First-principles data

crystal, space group, case, theory, remark, result, expt.
orthorhombic FeCaOS, "Cmc2_1, orthorhombic", at 8 GPa, PBE0, -, largest single-site spin moment (m_max) 3.354 μB, -
erlichmanite (OsS2), -, -, PET-OMat-S (machine-learned potential), without LO-TO splitting, top zone-centre optical mode 446 cm-1, -
cubic Ga16Ni7Sc6, "Fm-3m, cubic", -, DFT (PBE), -, lattice parameter along the a axis 12.14 Å, -
hexagonal Fe3Mn, "P-6m2, hexagonal", -, DFT (PBE), -, N(E) within ~0.2 eV of E_F 1.171 states/eV per atom; mean Fermi speed 3.283 10⁵ m/s, -
pyrochlore Sn2Bi2O7, -, -1% uniaxial strain along [001], MACE-MPA-0 (machine-learned potential), -, "E_strain 0.881 meV/atom; σ (uniaxial, tension positive) -2.020 GPa", -
cubic BiCu2Ag, "F-43m, cubic", -, PET-OMat-S (machine-learned potential), -, lowest zone-center optical phonon frequency (negative if imaginary) 49.88 cm-1, -
monoclinic Al2ScYN4, "P2/m, monoclinic", -1.5% biaxial strain in the (001) plane, DFT-LDA, -, volume 10.1 Å³ per atom, -
cubic Mn2PtRu, "F-43m, cubic", -, MACE-MPA-0 (machine-learned potential), not the ground state, volume 14.4 Å³ per atom, -
Ni, Fm-3m, -, DFT (PBE), -, N(E) within ~0.2 eV of E_F 1.658 states/eV per atom; mean Fermi speed 2.870 10⁵ m/s; spin polarization near the Fermi level -79.17 %; largest single-site spin moment (m_max) 0.721 μB; direction-averaged Drude plasma frequency 7.079 eV; orientation-averaged ρλ product 4.161 10⁻¹⁶ Ω m², "ordered moment = 0.6 μB (fcc, for Ni, 0 K, neutron diffraction), plasma energy = 4.9 eV; Ni (Fm-3m): product of resistivity and mean free path = 18.3 10⁻¹⁶ Ω m² (film, 295 K, by Fuchs' model, Fuchs-Sondheimer fit of resistivity against thickness)"
CsO3Cl, Pnma, -, r2SCAN meta-GGA, -, longest Cs bond length in the first coordination shell 3.314 Å, -
In3GaO6, R3, +2.25% shear strain between [0001] and [11-20], PBE+D3(BJ), -, conduction-band effective mass 0.15 m_0, -
cubic CdZn3F8, "Pm-3m, cubic", -, DFT (PBE), -, static dielectric constant 17.3, -
hexagonal CrP, "P6_3/mmc, hexagonal", started as NiAs type, DFT (PBE), -, calculated band gap E_g 0.00 eV, -
monoclinic TiZr2HfO8, "Cm, monoclinic", -, DFT (PBEsol), -, E_f -3.44 eV per atom, -
Cr3Te4, C2/m, no spin, DFT (PBE), -, N(E) within ~0.4 eV of E_F 1.063 states/eV per atom, -
rhombohedral NiCr3O6, "R3, rhombohedral", on the lattice of Ti3NiO6, DFT (PBE), -, largest single-site spin moment (m_max) 2.735 μB, -
rhombohedral Ga3InMg2O8, "R-3m, rhombohedral", -, MACE-MPA-0 (machine-learned potential), -, bulk modulus B_0 153 GPa, -
TiN, -, -, SevenNet-l3i5 (machine-learned potential), -, bulk modulus B_0 290 GPa, bulk modulus = 288 GPa (rock salt (B1))
β-GaSe, "P6_3/mmc, hexagonal", +2.4% biaxial strain in the (0001) plane, HSE06@PBE, -, calculated E_g^dir 1.004 eV, "unstrained GaSe (P63/mmc): smallest direct gap = 1.97 eV (powder, diffuse reflectance)"
ZrHf3Si4, Pm, at 2 GPa, r2SCAN meta-GGA, -, volume 16.9 Å³ per atom, -
In3GaTe3Se, Immm, -, DFT (PBEsol), -, calculated band gap E_g 0.00 eV, -
orthorhombic FePbBO4, "Pnma, orthorhombic", -, r2SCAN meta-GGA, -, largest single-site spin moment (m_max) 4.130 μB, -
trigonal W4SSe7, "P3m1, trigonal", +1% biaxial strain in the (0001) plane, PBE+D3(BJ), -, E_strain 2.513 meV/atom; avg. in-plane stress (+ = tension) 2.263 GPa, -
cubic Co7Ti4Ge6, "Im-3m, cubic", at 8 GPa, DFT (PBEsol), doubtful, N(E) within ~0.4 eV of E_F 0.583 states/eV per atom, -